| Crystal | Symmetry | System | Functional | Remark | Calculated band gap [eV] | measured |
|---|---|---|---|---|---|---|
| SrGeTi2O6 | P4mm | - | HSE03 | - | 2.15 | - |
| Ga5PAs4 | I-4 | - | LDA | - | 0.78 | GaP0.2As0.8 (alloy, F-43m): band gap = 1.67 eV (polycrystal, 1e+17 carriers per cm³, 300 K, direct, electroreflectance) |
| ZrTiV2Co4Si4 | Pm | +2% biaxial strain in the (001) plane | PBEsol | - | 0.00 | - |
| VSn2NbTe8 | P2/m | - | PBE | - | 0.00 | - |
| NiS | R3m | on the lattice of NiSe | WC | - | 0.00 | unstrained NiS (hexagonal NiAs-type, low-temperature phase, P63/mmc): band gap = 0.15 eV (single crystal, optical reflectivity) |
| TaNbO5 | Pmn21 | -3% (001) biaxial strain | PBE | - | 1.93 | - |
| KNaTa2Se6 | P4/mmm | - | PBEsol | - | 0.00 | - |
| HgCdTe2 | R3m | - | PBE+D3(BJ) | - | 0.00 | - |
| InB5N6 | Cm | - | rev-vdW-DF2 | - | 0.62 | - |
| Hf7V | P-6m2 | - | PBEsol | doubtful | 0.00 | - |
| Ga2AlN3 | P63mc | - | HSE06 | - | 3.59 | Ga2AlN3 (alloy, P63mc): band gap = 4.09 eV (film, photoluminescence peak) |
| wurtzite CuCl | - | - | PBEsol | - | 0.59 | CuCl (F-43m): band gap = 3.3 eV (at the zone centre) |
| AuAgPb3 | C2 | in the unit cell of AuAgSn3 | PBEsol | - | 0.00 | - |
| KLaRu2O6 | Amm2 | - | PBEsol | - | 0.00 | - |
| smithsonite (ZnCO3) | R-3c | +1% (0001) biaxial strain | HSE06@PBE | - | 5.84 | - |
| HfSSe | P3m1 | shear strain of +3% between the [0001] and [1-100] directions | HSE06@PBE | - | 1.30 | - |